PET-MAD-S 1.6 (machine-learned potential) predicts that CuAu-ordered Al₀.₅Ga₀.₅N in No. 115 (remark: without LO-TO splitting) has an ω_max(Γ) of 697 1/cm.

PBE gives ScH₂F in No. 123 (in the unit cell of InH₂F) (remark: without LO-TO splitting) an ω_max(Γ) of 1616 1/cm.

PBEsol gives FeSi-type RuSi in P213 (-1.5% biaxial strain in the (001) plane) (remark: without LO-TO splitting) an ω_max(Γ) of 455 1/cm.

r2SCAN gives Cu₂InScO₄ in No. 164 (remark: without LO-TO splitting) an ω_max(Γ) of 737 1/cm.

PBEsol gives CaMg₂Bi₂ in No. 164 (ε_biax = +1% in the (0001) plane) (remark: without LO-TO splitting) an ω_max(Γ) of 231 1/cm.

modified Tersoff (force field) predicts that silicon in No. 12 (ε_biax = +1.6% in the (001) plane) (remark: without LO-TO splitting) has an ω_max(Γ) of 608 1/cm. In the lab, unstrained Si (diamond cubic, Fd-3m) shows a highest zone-centre phonon of 520 cm⁻¹ (single crystal, micro-Raman).

PET-OMat-S (machine-learned potential) gives a 2D form of aluminum nitride (-0.8% equibiaxial in-plane strain) (remark: without LO-TO splitting) an ω_max(Γ) of 888 1/cm.

PET-MAD-S 1.6 (machine-learned potential) predicts that Hg2PCl in P3m1 (remark: without LO-TO splitting) has an ω_max(Γ) of 301 1/cm.

PET-MAD-S 1.6 (machine-learned potential) predicts that YScN₂ in No. 123 (remark: without LO-TO splitting) has an ω_max(Γ) of 514 1/cm.

BLYP+D3(BJ) predicts that ordered K₀.₅Na₀.₅H in No. 123 (shear strain of +4.5% between the [110] and [001] directions) (remark: without LO-TO splitting) has an ω_max(Γ) of 914 1/cm.

PBEsol gives LiAgCl₂ in No. 166 (remark: without LO-TO splitting) an ω_max(Γ) of 271 1/cm.

PET-OMat-S+D3(BJ) (machine-learned potential) gives ordered SnS₀.₆Se₁.₄ in No. 8 (remark: without LO-TO splitting) an ω_max(Γ) of 296 1/cm.

WC gives MgAuF₃ in No. 221 (remark: without LO-TO splitting) an ω_max(Γ) of 547 1/cm.

MACE-MPA-0 (machine-learned potential) gives LaLuO3 in R-3c (remark: without LO-TO splitting) an ω_max(Γ) of 633 1/cm.

PBEsol gives TiW in No. 65 (ε_biax = -1% in the (001) plane) (remark: without LO-TO splitting) an ω_max(Γ) of 243 1/cm.

MACE-MPA-0 (machine-learned potential) gives BaMn₂SbBi in No. 156 (remark: without LO-TO splitting) an ω_max(Γ) of 145 1/cm.

PET-OMat-S (machine-learned potential) predicts that GaB4N4P in R3m (remark: without LO-TO splitting) has an ω_max(Γ) of 1184 1/cm.

LDA gives Cs₃FBr₂ in No. 187 (remark: without LO-TO splitting) an ω_max(Γ) of 171 1/cm.

PBE gives Li₂CdSiS₄ in No. 82 (-3% strain along [001], no Poisson relaxation) (remark: without LO-TO splitting) an ω_max(Γ) of 501 1/cm.

r2SCAN predicts that HfSn₃O₈ in No. 21 (remark: without LO-TO splitting) has an ω_max(Γ) of 781 1/cm.

r2SCAN gives ordered Si₀.₅Ge₀.₅ in No. 25 (ε_biax = -1.5% in the (001) plane) (remark: without LO-TO splitting) an ω_max(Γ) of 488 1/cm. Measurements on Si0.5Ge0.5 (diamond-type random alloy, Fd-3m) find a highest zone-centre phonon of 490 cm⁻¹ (film, 300 K, Raman scattering).

PBEsol gives low cristobalite (silica) (uniaxial strain ∥ [001]: +1%) (remark: without LO-TO splitting) an ω_max(Γ) of 1189 1/cm. When unstrained SiO2 (P41212) is measured, the highest zone-centre phonon is 1196 cm⁻¹ (powder, infrared spectroscopy).

PBE+D3(BJ) gives WMoS₂Se₂ in No. 156 (ε_biax = -4.5% in the (0001) plane) (remark: without LO-TO splitting) an ω_max(Γ) of 453 1/cm.

r2SCAN gives TiGeO₄ in No. 216 (remark: without LO-TO splitting) an ω_max(Γ) of 1042 1/cm.

PBEsol predicts that fluorite-type cobalt disilicide (remark: without LO-TO splitting) has an ω_max(Γ) of 343 1/cm.

PBEsol predicts that MgZnAl₄Se₈ in No. 216 (remark: without LO-TO splitting) has an ω_max(Γ) of 376 1/cm.

SevenNet-l3i5 (machine-learned potential) predicts that ErAgOS in No. 119 (remark: without LO-TO splitting) has an ω_max(Γ) of 403 1/cm.

SevenNet-l3i5 (machine-learned potential) predicts that ordered Na₀.₅Li₀.₅O in No. 194 (remark: without LO-TO splitting) has an ω_max(Γ) of 814 1/cm.

PET-OMat-S (machine-learned potential) predicts that Co₂Ni₂SiGe in No. 187 (remark: without LO-TO splitting) has an ω_max(Γ) of 359 1/cm.

PBEsol gives Cu₂PF in No. 115 (remark: without LO-TO splitting) an ω_max(Γ) of 413 1/cm.

PBE gives a 2D form of ordered W₀.₅Mo₀.₅Se₂ (remark: without LO-TO splitting) an ω_max(Γ) of 333 1/cm.

PET-OMat-S (machine-learned potential) gives InGaAlP₃ in No. 156 (remark: without LO-TO splitting) an ω_max(Γ) of 426 1/cm.